* Fe2SbAsS2 (space group P-1), (0 0 1) surface, 10.8 Å film: GGA-PBE (remark: doubtful) workfunction 4.52 eV
* antifluorite diberyllium boride (space group Fm-3m), Si substitutional on Be (Si(Be)), 1 in 32: GGA-PBE electronic density of states near the Fermi level (within about 0.4 eV) 0.253 states/eV per atom
* Ni2Al5 (space group C2/m): GGA-PBEsol formation energy from the elements -0.33 eV atom⁻¹
* Si6Ge5Sn (space group P1), neutral vacant Si site (Va(Si)) (site 3 of 6), 24-atom cell: r²SCAN average nearest-neighbor outward relaxation at the defect site -0.217 Å, maximum atomic displacement in the host lattice 0.509 Å
* MoSeTe (space group P63mc): PBE0@PBE calculated bandgap energy 1.69 eV
* KMgBi (space group P4/nmm), (100) surface, 12.2 Å film: HSE06@PBE calculated bandgap energy 0.90 eV [experiment: bulk KMgBi (P4/nmm): band gap 0.02 eV (single crystal, 5.2 K, scanning tunnelling spectroscopy)]
* In5GaSbPAs4 (space group Pm): MACE-MPA-0 (machine-learned potential) isotropic aggregate VP 3.884 km/s, polycrystalline shear wave velocity 2.016 km/s, Debye temperature derived from elastic moduli 218.1 K
* ilmenite lithium niobate, (0001) surface, 4.7 Å film: LDA ionization potential 6.96 eV
* WMoN2 (space group P-6m2), (11-20) surface, 8.5 Å film: GGA-PBE electronic density of states near the Fermi level (within about 0.2 eV) 0.519 states/eV per atom
* RuVCN (space group P3m1): GGA-PBE electronic density of states near the Fermi level (within about 0.4 eV) 0.556 states/eV per atom
* K3B2Ta3O12 (space group P-62m): SevenNet-l3i5+D3(BJ) (machine-learned potential) volume 13.3 Å³/atom [experiment: volume 13.02 Å³/atom (diffraction)]
* HfSiC2 (space group R3m), (11-20) surface, 6.6 Å film: HSE06@PBE ionization potential 4.21 eV
* In4TeSeS2 (space group Cm): LDA calculated direct gap Eg,dir 0.395 eV
* WMo (space group Pmm2), (0 1 0) surface, 20.0 Å film: GGA-PBE workfunction 4.80 eV
* FeCo2Pt (space group Pmmm): GGA-PBE net spin moment 1.61 μ_B/atom
* bismuth monotelluride (BiTe) (space group P-3m1), Pb substitutional on Bi (Pb(Bi)) (site 1 of 3), 1 in 18: LDA (remark: doubtful: it includes the strain energy of another functional's geometry) ΔE_sub -0.09 eV